{"compound": "C6H11AuCl2S3", "space_group": "P212121", "system": "+2% uniaxial strain along [001]", "method": "HSE06+D3", "volume [A^3/atom]": 12.7, "measured": "unstrained C6H11AuCl2S3 (P212121): volume = 12.50 Å³/atom (173 K, diffraction)"}
{"compound": "Ag1 Hg1 K1 S2", "space_group": "C2/m", "system": "-1.5% biaxial strain in the (010) plane", "method": "HLE16", "calculated energy gap [eV]": 1.48}
{"compound": "Ag1 Cu7", "space_group": "Fm-3m", "method": "GFN1-xTB (tight binding)", "wavenumber of the lowest-lying optical phonon at the Brillouin zone centre (negative if imaginary) [cm-1]": 66.88}
{"compound": "MgVO3", "space_group": "Cmcm", "method": "OFR2", "energy at which optical absorption first reaches 10 per micrometre [eV]": 4.477, "reflectivity R(λ = 589 nm) [%]": 12.42, "index of refraction at 589 nm": 1.978, "Im(ñ) at 589 nm": 0.407, "index of refraction at 193 nm": 2.195, "Im(ñ) at 193 nm": 1.071}